DFT results

Within DFT (LDA), orthorhombic Cs4GaVAs4 (I222) (under biaxial strain of -3.6% in the (010) plane) is found to have a density of states within about 0.2 eV of the Fermi energy of 0.171 states/eV per atom and a largest local spin magnetic moment μ_spin of 0.000 μB.

Within DFT-PBE, trigonal CaSc2Si2O8 (P-3c1) (-2.4% equibiaxial strain in (0001), other strain components zero) is found to have a ΔE vs. the undeformed cell of 10.88 meV per atom and a mean in-plane normal stress in the tension-positive convention of -4.952 GPa.

Within PET-OMat-S+D3(BJ) (machine-learned potential), tetragonal BiOI (P4/nmm) is found to have a volume of 24 A^3/atom. When BiOI (P4/nmm) is measured, the volume is 24.16 Å³/atom (diffraction).

Within DFT-r2SCAN, orthorhombic Ga6AlSb7 (Imm2) (under biaxial strain of +0.5% in the (001) plane) is found to have a longest Sb–X distance (X = first-shell neighbor) of 2.680 Å and a lattice strain Δd/d_0 of the (001) planes of -0.439 %.

Within DFT-PBEsol, trigonal SnGe2Se3 (P3m1) (remark: doubtful) is found to have a shear modulus (VRH average) of 31.77 GPa, a Hill Young's modulus E_H of 78.54 GPa, an elastic modulus C11 of 109.5 GPa, an elastic modulus C12 of 24.62 GPa, an elastic modulus C13 of 33.78 GPa and an elastic modulus C33 of 58.19 GPa.

Within PBE+rVV10L, CuGaSe2 (Cm) (remark: doubtful: it includes the strain energy of another functional's geometry) is found to have an energy relative to the I-42d ordering of 62.42 meV per atom.

Ta5Ge3 (I4/mcm) (+1.5% biaxial strain in the (001) plane) was studied in DFT-PBE, where its lattice parameter a equals 6.766 Å, its c-axis lattice parameter equals 11.95 Å, its density equals 13.63 g/cm^3, its average nearest-neighbour interatomic distance equals 2.670 Å, its shortest bond length from Ge to its first coordination sphere equals 2.625 Å and its longest Ge–X distance (X = first-shell neighbor) equals 2.989 Å. In the lab, unstrained Ta5Ge3 (α, I4/mcm) shows a = 6.599, c = 12.01 Å.

Within Stillinger-Weber (force field), monoclinic ordered HgS0.8Se0.2 (Cm) (remark: without LO-TO splitting) is found to have a highest phonon wavenumber at q = 0 (without LO–TO splitting) of 346 cm⁻¹.

Within PBE0@PBE, trigonal ordered In0.25Al0.75N (P3m1) (under an applied pressure of 5 GPa) is found to have a computed E_g (direct) of 3.340 eV.

Within Stillinger-Weber (force field), rhombohedral HgZnSeTe (R3m) (-1% uniaxial strain parallel to [11-20]) (remark: without LO-TO splitting) is found to have a highest phonon wavenumber at q = 0 (without LO–TO splitting) of 292 cm⁻¹.

Within r2SCAN+D3(BJ), zinc-blende CdS (under biaxial strain of -1% in the (001) plane) is found to have a ΔE vs. the undeformed cell of 0.755 meV per atom and a mean in-plane normal stress in the tension-positive convention of -0.460 GPa.

Within r2SCAN+rVV10, rhombohedral ordered Ge2.5Si0.5N4 (R-3m) (under biaxial strain of +1% in the (0001) plane) is found to have a computed E_g (direct) of 2.629 eV.

Within TPSS, monoclinic YAl5N6 (C2/m) is found to have a computed E_g (direct) of 1.924 eV.

trigonal ordered Ga0.75Al0.25As (P3m1) (+1.5% [0001] uniaxial strain, lateral dimensions fixed) was studied in DFT-PBEsol (remark: without LO-TO splitting), where its highest phonon wavenumber at q = 0 (without LO–TO splitting) equals 355 cm⁻¹.

monoclinic TaVO5 (P21/m) (under biaxial strain of +1% in the (100) plane) was studied in DFT-PBE, where its volume equals 13 A^3/atom. As measured, unstrained TaVO5 (Pnma) has a volume of 16.19 Å³/atom (diffraction).

AgCrSe2 (R3m) (spins alternating (0001) planes) was studied in DFT (LDA), where its largest local spin magnetic moment μ_spin equals 3.085 μB. When AgCrSe2 (R3m) is measured, the ordered moment is 2.7 μB (for Cr, neutron diffraction).

AgCu4In (P-6m2) was studied in TPSS (remark: doubtful: it includes the strain energy of another functional's geometry), where its E_form equals 0.1 eV/atom.

Within HSE06@PBE, Bi2OSe2 (P4/nmm) is found to have a computed E_g of 1.0 eV.

Within DFT-r2SCAN, monoclinic Cu6Sn5 (C2/c) (under biaxial strain of -1.5% in the (001) plane) is found to have a longest Cu–X distance (X = first-shell neighbor) of 2.862 Å and a lattice strain Δd/d_0 of the (001) planes of 1.364 %.

Within LAK, hexagonal MoTi2C2Si (P-6m2) (remark: doubtful: it includes the strain energy of another functional's geometry) is found to have an E_form of -0.6 eV/atom.

orthorhombic WCo7 (Pmm2) (constrained to the FeCo7 lattice) was studied in DFT (LDA), where its density of states within about 0.2 eV of the Fermi energy equals 1.109 states/eV per atom, its DOS spin polarization near E_F equals -19.36 % and its largest local spin magnetic moment μ_spin equals 1.543 μB.

Within MACE-MPA-0 (machine-learned potential), monoclinic PtNiGe2 (P21/m) (under biaxial strain of -0.75% in the (001) plane) is found to have a volume of 15 A^3/atom.

Within SCAN, Zr2CIn MAX phase (P63/mmc) is found to have a density of states within about 0.2 eV of the Fermi energy of 0.264 states/eV per atom.

Within PBE+D3(BJ), tetragonal SiS2 (I-42d) is found to have an E_form of -0.7 eV/atom. In the lab, SiS2 (Ibam) shows a formation enthalpy of -250.6 kJ/mol, or -0.8658 eV/atom (298 K).

monoclinic Na2H2OS (Pm) (+1.6% [001] uniaxial strain, lateral dimensions fixed) was studied in DFT-r2SCAN, where its computed E_g (direct) equals 3.989 eV.

InGa2As2Sb (Imm2) was studied in DFT-PBE (remark: doubtful: it includes the strain energy of another functional's geometry), where its E_form equals -0.2 eV/atom.

orthorhombic Ta2NbSi6 (C222) (under biaxial strain of -0.5% in the (001) plane) was studied in DFT (LDA) (remark: doubtful: it includes the strain energy of another functional's geometry), where its ΔE vs. the undeformed cell equals -4.356 meV per atom.

Li4RuCo3O8 (R-3m) was studied in CHGNet 0.3.0 (machine-learned potential), where its lowest q = 0 optical phonon frequency ν_opt (minus sign if imaginary) equals 122.2 cm⁻¹.

Within SevenNet-0 (machine-learned potential), NiGeAs (F-43m) is found to have a volume of 16 A^3/atom.

Within SevenNet-0 (machine-learned potential), orthorhombic MnAuCoNi5 (Pmmm) is found to have a lowest q = 0 optical phonon frequency ν_opt (minus sign if imaginary) of 81.96 cm⁻¹.

CrTiN2 (P4/mmm) was studied in DFT-r2SCAN, where its density of states within about 0.2 eV of the Fermi energy equals 0.308 states/eV per atom, its mean magnitude of the group velocity on the Fermi surface equals 5.968 10⁵ m/s, its DOS spin polarization near E_F equals -17.02 % and its largest local spin magnetic moment μ_spin equals 2.670 μB.

Within DFT-PBEsol, hexagonal ordered Sn0.5Ge0.5 (P63mc) (under an applied pressure of 1.5 GPa) is found to have a lattice parameter a of 4.268 Å, a c-axis lattice parameter of 7.025 Å, a density of 5.735 g/cm^3, an average nearest-neighbour interatomic distance of 2.617 Å, a shortest bond length from Sn to its first coordination sphere of 2.617 Å and a longest Sn–X distance (X = first-shell neighbor) of 2.630 Å.